{"formula": "V2GeO4F2", "sg": "#62", "case": "+2% biaxial strain in the (100) plane", "xc": "GGA-PBEsol", "largest local spin magnetic moment μ_spin [μB]": 1.459, "energy relative to the unstrained structure [meV atom⁻¹]": 3.843, "⟨σ∥⟩ (tension positive) [GPa]": 2.705}
{"formula": "anhydrite II (CaSO4)", "xc": "GGA-PBEsol", "cell volume per atom [Å^3/atom]": 12.6, "experiment": "volume = 12.73 Å³/atom (diffraction)"}
{"formula": "Sb", "sg": "#141", "xc": "r²SCAN", "density of electronic states g(E) within roughly 0.4 eV on either side of the Fermi level [states/eV per atom]": 0.516}
{"formula": "Ag2InGaTe4", "sg": "Ama2", "case": "-1% biaxial strain in the (001) plane", "xc": "GGA-PBE", "density of electronic states g(E) within roughly 0.4 eV on either side of the Fermi level [states/eV per atom]": 0.192, "energy relative to the unstrained structure [meV atom⁻¹]": 0.790, "⟨σ∥⟩ (tension positive) [GPa]": -0.374}
{"formula": "ScNbO4", "sg": "#65", "xc": "HSE", "theoretical bandgap [eV]": 3.48, "experiment": "ScNbO4 (monoclinic wolframite-type, P2/c): band gap = 4.8 eV (powder, UV-vis diffuse reflectance)"}
{"formula": "ordered InTe0.5Se0.25S0.25", "sg": "#8", "case": "-2.25% biaxial strain in the (100) plane", "xc": "GGA-PBE", "energy relative to the unstrained structure [meV atom⁻¹]": 5.001, "⟨σ∥⟩ (tension positive) [GPa]": -1.174}
{"formula": "TiV", "sg": "#59", "xc": "PET-MAD-S 1.6 (machine-learned potential)", "compression modulus [GPa]": 115}
{"formula": "ordered Sn0.25Si0.25Ge0.5", "sg": "#156", "case": "+3.6% uniaxial strain along [1-100]", "xc": "GFN1-xTB (tight binding)", "energy relative to the unstrained structure [meV atom⁻¹]": 5.897, "stress along the uniaxial loading direction (positive for tension) [GPa]": 2.191}
{"formula": "RhPtAl2", "sg": "#12", "xc": "GGA-PBEsol", "cell volume per atom [Å^3/atom]": 14.2}
{"formula": "K2SnBr6", "sg": "#14", "case": "-1% biaxial strain in the (001) plane", "xc": "r²SCAN", "energy relative to the unstrained structure [meV atom⁻¹]": 0.328, "⟨σ∥⟩ (tension positive) [GPa]": -0.126}
{"formula": "ordered Ba0.5Sr0.5HfO3", "sg": "#123", "case": "+1% uniaxial strain along [001], other dimensions held", "xc": "r²SCAN", "remark": "doubtful", "directional harmonic mean hole mass ⟨1/mh*⟩⁻¹ [mₑ]": 1.274}
{"formula": "Ir2CoNiSi4", "sg": "#6", "case": "+5.4% shear strain between [001] and [010]", "xc": "GGA-PBE", "theoretical bandgap [eV]": 0.00}
{"formula": "ordered In0.75Ga0.25Bi", "sg": "#25", "xc": "GGA-PBEsol", "cell volume per atom [Å^3/atom]": 28.3}
{"formula": "FeCo6", "sg": "R-3m", "xc": "GGA-PBEsol", "cell parameter a [Å]": 2.457, "unit-cell edge length c [Å]": 42.24, "mass density [g/cc]": 9.233, "average nearest-neighbor distance ⟨dNN⟩ [Å]": 2.445, "min. Fe–1NN distance [Å]": 2.457, "maximum first-shell bond length around iron [Å]": 2.491}
{"formula": "CdZnSSe", "sg": "P3m1", "xc": "PET-OMat-S+D3(BJ) (machine-learned potential)", "remark": "without LO-TO splitting", "highest-frequency Γ mode without LO–TO splitting [cm-1]": 297}
{"formula": "Cd2SeTe", "sg": "P-4m2", "xc": "LDA", "cell parameter a [Å]": 4.409, "unit-cell edge length c [Å]": 6.202, "mass density [g/cc]": 5.941, "average nearest-neighbor distance ⟨dNN⟩ [Å]": 2.666, "closest interatomic contact involving cadmium [Å]": 2.634}
{"formula": "B2 CoGa", "sg": "Pm-3m", "xc": "GGA-PBEsol", "density of electronic states g(E) within roughly 0.2 eV on either side of the Fermi level [states/eV per atom]": 0.602, "average Fermi velocity [10⁵ m/s]": 2.777}
{"formula": "MnTi2SnO6", "sg": "#146", "xc": "WC", "remark": "doubtful: it includes the strain energy of another functional's geometry", "formation energy from the elements [eV per atom]": -2.34}
{"formula": "ZrN", "sg": "#194", "xc": "GGA-PBEsol", "density of electronic states g(E) within roughly 0.2 eV on either side of the Fermi level [states/eV per atom]": 0.262}
{"formula": "HfZrN2", "sg": "P-6m2", "xc": "PET-MAD-S 1.6 (machine-learned potential)", "formation energy from the elements [eV per atom]": -1.95}
{"formula": "InVTe4", "sg": "#11", "case": "no spin", "xc": "GGA-PBE", "remark": "doubtful: it includes the strain energy of another functional's geometry", "total energy referenced to the ferromagnetically initialised calculation [meV per V atom]": 271.3}
{"formula": "Ti2Ga", "sg": "#194", "xc": "GGA-PBE", "cell parameter a [Å]": 4.528, "unit-cell edge length c [Å]": 5.468, "mass density [g/cc]": 5.658, "average nearest-neighbor distance ⟨dNN⟩ [Å]": 2.654, "min. Ti–1NN distance [Å]": 2.614, "maximum first-shell bond length around titanium [Å]": 2.950, "experiment": "a = 4.51, c = 5.5 Å (B8_2)"}
{"formula": "In2Ga5As7", "sg": "R3m", "case": "+1% biaxial strain in the (0001) plane", "xc": "GFN1-xTB (tight binding)", "energy relative to the unstrained structure [meV atom⁻¹]": 1.599, "⟨σ∥⟩ (tension positive) [GPa]": 1.041}
{"formula": "MoGeSi", "sg": "#65", "case": "-1.2% uniaxial strain along [001]", "xc": "GGA-PBE", "cell volume per atom [Å^3/atom]": 14.4}
{"formula": "GeSi3", "sg": "P3m1", "xc": "LDA", "formation energy from the elements [eV per atom]": 0.02}
{"formula": "ordered KAgSe0.5Te0.5", "sg": "#99", "case": "-1% biaxial strain in the (001) plane", "xc": "GGA-PBEsol", "theoretical bandgap [eV]": 0.49}
{"formula": "GaTe", "case": "two-dimensional crystal, +2.4% biaxial strain in its plane", "xc": "GGA-PBE", "valence band maximum below the vacuum level [eV]": 5.20}
{"formula": "Al3PSb2", "sg": "#119", "xc": "RPBE", "theoretical bandgap [eV]": 0.87}
{"formula": "TiO2", "sg": "C2221", "xc": "HSEsol", "theoretical bandgap [eV]": 4.80, "experiment": "TiO2 (TiO2(B)): band gap = 3.0 eV (n-type)"}
{"formula": "BeCdSeS", "sg": "#25", "xc": "LDA", "directional harmonic mean hole mass ⟨1/mh*⟩⁻¹ [mₑ]": 0.333}
{"formula": "WMo2", "sg": "#164", "xc": "r²SCAN", "density of electronic states g(E) within roughly 0.2 eV on either side of the Fermi level [states/eV per atom]": 0.734}
{"formula": "fluorite-type SnO2", "xc": "PW91", "formation energy from the elements [eV per atom]": -1.42, "experiment": "SnO2 (cassiterite, P42/mnm): formation enthalpy = -577.63 kJ/mol (298 K)"}